Calculated properties

When PNO (Cc) is calculated with PBEsol, the cell volume per atom is 13 Å3/atom.
We ran r2SCAN+rVV10 on Sc2Sr3O6 (I4/mmm) (-1.2% (001) biaxial strain) and found that its cell volume per atom is 15 Å3/atom.
When Be2Zn4S2TeSe3 (C2) is calculated with SevenNet-l3i5+D3(BJ) (machine-learned potential), the cell volume per atom is 21 Å3/atom.
We ran r2SCAN on MoTiP2 (P-3m1) and found that its cell volume per atom is 15 Å3/atom.
We ran PET-OMat-S (machine-learned potential) on Al3Au4Ti (P4/mmm) and found that its cell volume per atom is 17 Å3/atom.
We ran r2SCAN on RuIr2Ba (R3m) and found that its cell volume per atom is 24 Å3/atom.
When HfMg2O4 (Fd-3m) (pressurized to 4 GPa) is calculated with PBEsol, the cell volume per atom is 11 Å3/atom.
When TaN (Cmcm) is calculated with PET-MAD-S 1.6 (machine-learned potential), the cell volume per atom is 11 Å3/atom. When TaN (P6/mmm) is measured, the volume is 11.28 Å³/atom (diffraction).
We ran HSE06 on In4N2PAs (Pm) and found that its cell volume per atom is 21 Å3/atom.
When Pd4Zr3Sb4 (I-42m) is calculated with MS1, the cell volume per atom is 23 Å3/atom.
We ran SevenNet-0 (machine-learned potential) on InAlO3 (Pmn21) and found that its cell volume per atom is 17 Å3/atom.
We ran PBEsol on NbAlO4 (F-43m) and found that its cell volume per atom is 24 Å3/atom.
When Ag2S (P2_12_12_1) is calculated with PET-OMAD-S (machine-learned potential), the cell volume per atom is 17 Å3/atom. As measured, Ag2S (P21/c) has a volume of 18.90 Å³/atom (diffraction).
We ran PBEsol on GeSi3 (R-3) and found that its cell volume per atom is 19 Å3/atom.
When Ti2Cr3Mo (R-3m) is calculated with r2SCAN, the cell volume per atom is 14 Å3/atom.
When AlBSb2 (Pmn2_1) is calculated with PBEsol, the cell volume per atom is 23 Å3/atom.
We ran HSE06 on VS2 (P4_2/mnm) and found that its cell volume per atom is 17 Å3/atom.
When Al3FeTi2 (R-3m) is calculated with PBEsol, the cell volume per atom is 15 Å3/atom.
We ran BLYP on CsH (R3m) and found that its cell volume per atom is 36 Å3/atom. In the lab, CsH (Fm-3m) shows a volume of 32.40 Å³/atom (diffraction).
When Er2Ni2Al (Immm) is calculated with HISS, the cell volume per atom is 18 Å3/atom.
When InGa2BSb4 (Pm) (+1% biaxial strain in the (001) plane) is calculated with r2SCAN, the cell volume per atom is 28 Å3/atom.
When ZnCu4Hf (F-43m) is calculated with MS-B86bl, the cell volume per atom is 13 Å3/atom.
When CuSrO2 (Cmcm) (pressurized to 7.5 GPa) is calculated with optB88-vdW, the cell volume per atom is 14 Å3/atom.
We ran r2SCAN on Rb3TeH (Pm-3m) and found that its cell volume per atom is 35 Å3/atom.